First-principles data

Within GFN1-xTB (tight binding), alpha-Ge is found to have a G_Hill of 32.77 GPa, a VRH-averaged elastic modulus E of 84.94 GPa, a single-crystal elastic constant C11 of 103.9 GPa, a single-crystal elastic constant C12 of 52.21 GPa, a single-crystal elastic constant C44 of 38.42 GPa and a Hill-averaged Poisson ratio of 0.296. As measured, Ge (Fd-3m) has a shear modulus of 55 GPa (polycrystal, 298 K), a Young's modulus of 131.6 GPa (isotropic aggregate from single-crystal elastic constants), a C11 of 128.4 GPa (single crystal, 298 K, adiabatic), a C12 of 48.3 GPa (single crystal, 298 K), a C44 of 67.7 GPa (diamond, single crystal, 300 K) and a Poisson's ratio of 0.28. Hf₃SiO₈ (space group C2/m) (+1% (010) biaxial strain) was studied in DFT-PBE, where its m_e* equals 0.67 m_0. LiCuBr2 (space group P-4m2) (-1.5% biaxial strain in the (001) plane) was studied in PBE+D3 (remark: doubtful: it relaxed to a cell whose proportions differ from the given one's by over 8%), where its calculated E_gap equals 1.4 eV. Within DFT-PBE, Co₂AgInAs₇ (space group P2₁/m) is found to have a magnetization M of 0.0 Bohr magnetons per atom. monoclinic In₂Ge₂O₇ (+3% (001) biaxial strain) was studied in DFT (LDA), where its calculated E_gap equals 1.5 eV. As measured, unstrained In2Ge2O7 (C2/m) has a band gap of 4.43 eV. Within DFT-PBEsol, CoNiSb₆ (space group C2/m) (-1% (001) biaxial strain) is found to have an average volume per atom of 23 Å³ per atom. Within DFT-PBEsol, SiGe (space group P3m1) (+2% [0001] uniaxial strain, lateral dimensions fixed) is found to have a mean nearest-neighbour distance of 2.410 angstrom, a d_min(Si–first shell) of 2.384 angstrom and a distance from Si to its farthest first-shell neighbor of 2.439 angstrom. L21-TiNi₂Al was studied in DFT-PBE, where its formation enthalpy equals -0.6 eV atom⁻¹. Ni₃PtSi₄ (space group Pm) (uniaxially strained by -1.2% along [001]) was studied in DFT-r2SCAN, where its distance from Si to its farthest first-shell neighbor equals 2.767 angstrom and its mean strain normal to the load axis equals 0.384 %. SnSiO₄ (space group Cmmm) (under biaxial strain of +1.5% in the (010) plane, other dimensions fixed) was studied in GW (G₀W₀@PBE), where its calculated lowest direct band-gap energy E_dir equals 3.598 eV. Within DFT-PBEsol, Bi₂GaInS₆ (space group P-6m2) (uniaxially strained by -3% along [0001]) is found to have an average volume per atom of 24 Å³ per atom. Within HSE06@PBE, Al₈P₅As₃ (space group Pm) (cell parameters taken from Ga₈P₅As₃) is found to have a calculated lowest direct band-gap energy E_dir of 2.465 eV. Sr₂HfPbO₆ (space group P4/mmm) was studied in SevenNet-0 (machine-learned potential), where its G_Hill equals 71.62 GPa, its VRH-averaged elastic modulus E equals 181.7 GPa, its single-crystal elastic constant C11 equals 225.8 GPa, its single-crystal elastic constant C12 equals 107.2 GPa, its single-crystal elastic constant C13 equals 62.96 GPa and its single-crystal elastic constant C33 equals 257.8 GPa. NbP (space group I4₁md) (5 GPa) was studied in MACE-MPA-0 (machine-learned potential) (remark: without LO-TO splitting), where its highest phonon wavenumber at q = 0 (without LO–TO splitting) equals 299 cm^-1. As measured, NbP (non-centrosymmetric body-centred tetragonal (NbAs type), I41md) at ambient pressure has a highest zone-centre phonon of 389.2 cm⁻¹ (single crystal, 300 K, polarized micro-Raman). Zr₂GeSiO₈ (space group I-4) (uniaxially strained by -3.6% along [001]) was studied in DFT-PBE (remark: doubtful), where its m_e* equals 1.69 m_0. A sheet of Bi4Se3S3 was studied in DFT-PBEsol, where its ionization potential equals 4.8 eV.